DFT results

Q: What does r²SCAN give for In2MgPd4Y in R-3m?
A: The EFG tensor eigenvalue V_zz for Y is -0.53 ×10²¹ V/m², the electric field gradient asymmetry η at the yttrium nucleus is 0.00, the EFG tensor eigenvalue V_zz for Mg is -0.46 ×10²¹ V/m², the electric field gradient asymmetry η at the magnesium nucleus is 0.00, the magnitude of e²qQ/h at the Mg site is 2.22 MHz and the highest nuclear quadrupole resonance frequency of magnesium is 0.666 MHz.

Task: estimate the r2SCAN+rVV10 result for C18H4CuF10N2O4 in P-1.
Answer: elastic modulus c24 -4.3 GPa, elastic modulus c25 -1.3 GPa, elastic modulus c26 -10.8 GPa, elastic modulus c34 -3.5 GPa, elastic modulus c35 -10.5 GPa and elastic modulus c36 0.7 GPa

Q: What does r²SCAN give for BaRh(PO4)2 in C2/m?
A: The elastic modulus c46 is -7.9 GPa.

Q: What does r²SCAN give for InIrLa3 in Cmmm?
A: The ħω_p (intraband, unscreened) is 2.55 eV, the lowest bare plasma energy over all polarisations is 1.92 eV, the first (lowest) plasmon energy is 10.95 eV, the plasmonic figure of merit −ε′/ε″ at 633 nm is 0.03, the solar absorptance α_s (opaque) is 43 % and the visible light transmittance of a 10 nm film is 27 %.

Q: What does r2SCAN+rVV10 give for C8H12Br4 in P2_1/c?
A: The volume is 11.7 Å^3/atom.
In experiments on C8H12Br4 (P21/c), the volume is 12.15 Å³/atom (143 K, diffraction).

Task: estimate the r²SCAN result for IrSc3Te2Zr3 in P-62m.
Answer: formation energy -0.80 eV atom⁻¹

Q: What does r2SCAN+rVV10 give for Ba2S5TeZn in Cmc2_1?
A: The calculated minimum direct band gap is 0.82 eV and the calculated band gap in the presence of spin-orbit coupling is 0.74 eV.

Task: estimate the r²SCAN result for AuInMg6 in P4/mmm.
Answer: interband ε_2 at 3 eV 6.3 and interband ε_2 at 5 eV 1.6

Task: estimate the r²SCAN result for B2CoMg2Rh5 in P4/mbm.
Answer: Co 3d partial density of states at the Fermi level per eV per Co atom 0.96, Rh 4d partial density of states at the Fermi level per eV per Rh atom 0.51 and B 2p partial density of states at the Fermi level per eV per B atom 0.14

Q: What does r2SCAN+rVV10 give for BCsNa2S3 in Pmmn?
A: The EFG tensor eigenvalue V_zz for Cs is -9.96 ×10²¹ V/m², the electric field gradient asymmetry η at the cesium nucleus is 0.23, the magnitude of e²qQ/h at the Cs site is 0.826 MHz, the highest nuclear quadrupole resonance frequency of cesium is 0.176 MHz, the EFG tensor eigenvalue V_zz for Na is 0.69 ×10²¹ V/m² and the electric field gradient asymmetry η at the sodium nucleus is 0.03.

Q: What does r²SCAN give for CaMg2Zn in Cmcm?
A: The plasma frequency is 4.83 eV, the Fermi-surface rms average of v_F is 6.36 ×10⁵ m/s, the λ × ρ_0 is 14.4 ×10⁻¹⁶ Ω m², the minimum plasma frequency is 3.92 eV, the ω_p,max is 5.23 eV and the ρλ product along the best axis is 11.9 ×10⁻¹⁶ Ω m².

Task: estimate the r²SCAN result for Ac2MnNpO8 in P-1.
Answer: calculated minimum direct band gap 0.62 eV and calculated band gap in the presence of spin-orbit coupling 0.54 eV

Task: estimate the r²SCAN result for Cu2AuAl in I4/mmm.
Answer: ħω_p (intraband, unscreened) 7.45 eV, lowest bare plasma energy over all polarisations 6.28 eV, first (lowest) plasmon energy 17.58 eV, plasmonic figure of merit −ε′/ε″ at 633 nm 1.1, solar absorptance α_s (opaque) 29 % and visible light transmittance of a 10 nm film 31 %

Task: estimate the r2SCAN shifted to the HSE06 gap result for AmFr2O3 in Cmc2_1.
Answer: zero-frequency electronic refractive index 1.99, high-frequency dielectric constant 3.96, n(589 nm) 2.13, static electronic birefringence 0.263, optical birefringence at 589 nm 0.493 and E_onset (direct absorption, α = 1/μm) 2.05 eV

Q: What does r²SCAN give for BiInNi in F-43m?
A: The formation energy is -0.04 eV atom⁻¹.

Q: What does r2SCAN+rVV10 give for GeK2Se3 in P-1?
A: The EFG tensor eigenvalue V_zz for Ge is -7.62 ×10²¹ V/m², the electric field gradient asymmetry η at the germanium nucleus is 0.93, the magnitude of e²qQ/h at the Ge site is 36.1 MHz and the highest nuclear quadrupole resonance frequency of germanium is 5.57 MHz.